Calculations on InVP2Cl2 (Pm) with r2SCAN+rVV10 yield a magnetic moment per atom of 0.3 μ_B/atom.
Experiment gives GeZrO4 (I41/a) a volume of 10.41 Å³/atom (diffraction). Calculations on GeZrO₄ (P4̄m2) with SevenNet-0 (machine-learned potential) yield a V/N of 11 Å³ per atom.
With rev-vdW-DF2, we obtain for BiNbAs₂Cl₂ (P6̄m2) a density of states within about 0.2 eV of the Fermi energy of 0.554 states/eV per atom.
With PBEsol, we obtain for a freestanding sheet of GaSBr (at the lattice parameters of CrSBr) an electron affinity χ of 4.8 eV.
With PW91, we obtain for ordered In₀.₅Al₁.₅O₃ (Cm) (remark: doubtful: it includes the strain energy of another functional's geometry) a heat of formation of -2.5 eV atom⁻¹.
In the lab, unstrained WSi2 (I4/mmm) shows a volume of 13.48 Å³/atom (diffraction). Calculations on tetragonal WSi₂ (uniaxial [001] strain of -1%) with PBEsol yield a V/N of 13 Å³ per atom.
With PET-OMAD-S (machine-learned potential), we obtain for MoTi₇N₈ (P2/m) an incompressibility of 283 GPa.
Calculations on NbZrTi₂O₈ (I4̄m2) with PBE (remark: doubtful) yield a density of states within about 0.4 eV of the Fermi energy of 0.316 states/eV per atom.
With GLLB-SC, we obtain for Cu₂ZnSnS₃Se (P1) (uniaxial [010] strain of +3.6%) a calculated Eg^dir of 0.923 eV.
Calculations on HfZrS2Se2 (P-3m1) (+2% biaxial strain in the (0001) plane) with PET-OMAD-S+D3(BJ) (machine-learned potential) (remark: without LO-TO splitting) yield a highest phonon wavenumber at q = 0 (without LO–TO splitting) of 309 cm-1.
Calculations on NaMnGaF6 (P-31c) with PBE+U yield a lattice constant a of 5.398 Å and a unit cell dimension c of 9.149 Å.
With PET-OMat-S (machine-learned potential), we obtain for LiCdBi (F4̄3m) (at the lattice parameters of LiMgBi) an incompressibility of 40 GPa.
Calculations on RbGeI3 (P21/m) with PBE yield a conduction-band effective mass of 0.60 mₑ.
In the lab, Sb (R-3m) shows a volume of 29.99 Å³/atom (78 K, diffraction). With SCAN, we obtain for Sb (Im3̄m) a V/N of 26 Å³ per atom.
Calculations on ZnCu₂ (I4/mmm) with PBE yield a density of states within about 0.2 eV of the Fermi energy of 0.299 states/eV per atom and an average vF of 10.82 10⁵ m/s.
With rev-vdW-DF2, we obtain for InB₂N₃ (P3m1) a heat of formation of -0.1 eV atom⁻¹.